Computed values

PET-OMat-S (machine-learned potential) run on PtCuAl3 (space group I4mm) finished: volume = 14.5 Å³ per atom
PBEsol run on Te (space group Pbam), at 4 GPa finished: volume = 29.3 Å³ per atom; vs expt.: Te (P3121) at ambient pressure: volume 34.00 Å³/atom (diffraction)
PET-OMat-S (machine-learned potential) run on GaScO3 (space group R-3), uniaxial [11-20] strain of +1.5% finished: volume = 11.1 Å³ per atom
rigid-ion Morse (force field) run on Mg2ZnO3 (space group P63/mmc) finished: volume = 11.1 Å³ per atom
PET-OMat-S (machine-learned potential) run on NbTiC2 (space group R-3m) finished: volume = 10.8 Å³ per atom
PBEsol run on hexagonal close-packed Os, 2 GPa finished: volume = 13.8 Å³ per atom; vs expt.: Os (P63/mmc) at ambient pressure: volume 13.99 Å³/atom (diffraction)
GFN1-xTB (tight binding) run on SiC (space group C2/m) finished: volume = 11.5 Å³ per atom; vs expt.: SiC (R3m): volume 10.36 Å³/atom (diffraction)
PBEsol run on HfTi3O8 (space group Cm) finished: volume = 12.5 Å³ per atom
PBE run on LiFeO2 (space group P63mc), (0001) biaxial strain, ε = +1.5% (remark: not the ground state) finished: volume = 9.6 Å³ per atom
PBE run on Ge2Si3C3Sn2 (space group R3m), +1.6% biaxial strain in the (0001) plane finished: volume = 17.6 Å³ per atom
PBEsol run on VMoN2 (space group P-3m1), (0001) biaxial strain, ε = +1.5% finished: volume = 9.3 Å³ per atom
r2SCAN run on Zr6FeTe2 (space group P-62m) finished: volume = 21.2 Å³ per atom
PBEsol run on Cd2Bi (space group P63/mmc), 6 GPa finished: volume = 23.1 Å³ per atom
PBE run on MoCrO4 (space group Cmm2) finished: volume = 10.5 Å³ per atom
PET-OMat-S (machine-learned potential) run on WHfC2 (space group R-3m) finished: volume = 11.4 Å³ per atom
r2SCAN run on Hf2Ti2AlN3 (space group P63/mmc), -1% biaxial strain in the (0001) plane finished: volume = 12.3 Å³ per atom